DFT results

[DFT-LDA] HfB in Cmcm, orthorhombic, at the lattice parameters of NbB: density of electronic states g(E) within roughly 0.2 eV on either side of the Fermi level = 0.600 states/eV per atom, average band velocity magnitude at E_F = 4.361 10⁵ m/s
[GGA-PBEsol] Y4N2O3 in C2/m, monoclinic: V/N = 15.4 Å³/atom
[HSE] 33R-SiC in R3m, rhombohedral, +1% equibiaxial strain in (11-20): computed band gap E_g = 2.77 eV; vs observed: unstrained SiC (33R, R3m): band gap = 3.0 eV (4.2 K)
[r²SCAN] K2TlVSe4 in I-42m, tetragonal, pressurized to 0.5 GPa: computed E_g^dir = 1.472 eV
[r²SCAN] Ba2SrIn in P4mm, tetragonal: V/N = 49.8 Å³/atom
[PET-OMAD-S (machine-learned potential)] NaSr2LaSe4 in P2/m (remark: without LO-TO splitting): highest optical phonon frequency at Γ = 164 cm⁻¹
[GGA-PBEsol] Si3CO8 in C2: lattice parameter along the a axis = 7.028 angstrom, b = 11.16 angstrom, c-axis length = 4.651 angstrom, mass density = 2.206 g/cm3, mean nearest-neighbour (NN) spacing = 1.524 angstrom, β (conventional cell) = 112.3 deg
[RS-DDH] MgCd2SeSTe in Cm, monoclinic, (001)-plane biaxial strain: +3%, cell clamped out of plane: computed band gap E_g = 2.02 eV
[HSE] MgCN2 in R-3m, rhombohedral, +0.75% [11-20]/[1-100] shear strain: computed E_g^dir = 5.862 eV, strain energy = 0.101 meV per atom, shear stress τ = 0.395 GPa
[TASK] stannite Cu2HgGeS4 in I-42m, -1.5% uniaxial strain along [110]: computed E_g^dir = 0.773 eV; vs observed: unstrained Cu2HgGeS4 (high-temperature orthorhombic, Pmn21): band gap = 1.6 eV
[GGA-PBEsol] AgInGa4S4Se4 in P-42m, tetragonal: min. optical phonon freq. at Γ (imag. as negative) = 39.88 cm⁻¹
[GGA-PBEsol] CuAl2AsS2 in I-4m2, tetragonal: bulk modulus B = 83 GPa
[r²SCAN] Mg3BeSTe3 in R3m: min. optical phonon freq. at Γ (imag. as negative) = 65.23 cm⁻¹, average high-frequency dielectric constant = 5.215, static refractive index n(0) averaged over directions = 2.284, refractive index difference n_e − n_o = -0.023
[GGA-PBEsol] Zr4Ru in I4/m, tetragonal: V/N = 19.9 Å³/atom
[r2SCAN+rVV10] ZrSnSe3Te in P3m1, trigonal: density of electronic states g(E) within roughly 0.2 eV on either side of the Fermi level = 0.174 states/eV per atom
[HSE] Cd3PBrI2 in Pm, monoclinic, under uniaxial strain of -0.75% in the [010] direction: computed E_g^dir = 2.098 eV
[BEEF-vdW] W5Ta4 in C2/m, monoclinic: density of electronic states g(E) within roughly 0.2 eV on either side of the Fermi level = 0.593 states/eV per atom
[r²SCAN] RbLiGa2S4 in I-4, tetragonal, +1% equibiaxial strain in (100): min. optical phonon freq. at Γ (imag. as negative) = 54.42 cm⁻¹
[DFT-LDA] K2TeCl4 in I4/mmm: electron effective mass = 0.66 m₀
[GGA-PBEsol] half-Heusler TaPtGa (remark: without LO-TO splitting): highest optical phonon frequency at Γ = 202 cm⁻¹
[PET-MAD-S 1.6 (machine-learned potential)] ZnO in P63mc, +1% biaxial strain in the (11-20) plane, other dimensions held: strain energy = 2.330 meV per atom, avg. in-plane stress (+ = tension) = 3.126 GPa
[EAM (force field)] MgAgCu2 in I-4m2: V/N = 16.0 Å³/atom
[GFN1-xTB (tight binding)] GaAl5NAs5 in P3m1, trigonal: min. optical phonon freq. at Γ (imag. as negative) = 25.40 cm⁻¹
[DFT-LDA] Mg4TiSiO8 in F-43m, cubic: orientationally averaged effective hole mass (harmonic average) = 2.250 m₀
[HSE] beta-Ga2O3 in C2/m, monoclinic, pressurized to 5 GPa: computed E_g^dir = 4.358 eV; vs observed: Ga2O3 (β, C2/m) at ambient pressure: smallest direct gap = 4.9 eV (ARPES)
[HSE] Sn4Se7S in Cm, monoclinic: computed band gap E_g = 1.15 eV
[DFT-LDA] Pb3GeSe8 in P2/m, monoclinic: density of electronic states g(E) within roughly 0.4 eV on either side of the Fermi level = 0.584 states/eV per atom
[DSH] chalcopyrite AgAlSe2: computed band gap E_g = 2.88 eV; vs observed: band gap = 2.7 eV (powder, diffuse reflectance)
[TASK] Nb2Pt in I4/mcm, tetragonal: density of electronic states g(E) within roughly 0.2 eV on either side of the Fermi level = 0.802 states/eV per atom
[HSE] La2AsTe in R-3m, rhombohedral: density of electronic states g(E) within roughly 0.2 eV on either side of the Fermi level = 0.365 states/eV per atom, average band velocity magnitude at E_F = 6.437 10⁵ m/s, Hill-averaged shear modulus G_H = 35.90 GPa, aggregate Young's modulus Y (VRH) = 90.74 GPa, c11 = 110.4 GPa, c12 = 33.19 GPa
[r²SCAN] Ga2AlAs3 in I-4m2, tetragonal, -1% equibiaxial strain in (001): computed E_g^dir = 1.429 eV
[MACE-MPA-0 (machine-learned potential)] WAs2 in P-6m2, hexagonal: min. optical phonon freq. at Γ (imag. as negative) = 152.6 cm⁻¹